Calculated properties

PBE predicts that ordered LiTa0.5Nb0.5O3 (R-3) has an atomic volume of 10.8 Å^3/atom. PBE+D3(BJ) predicts that Cl2 Nb1 S2 (C2/m) has an atomic volume of 21.1 Å^3/atom. Experimentally, it has a volume of 21.90 Å³/atom (diffraction).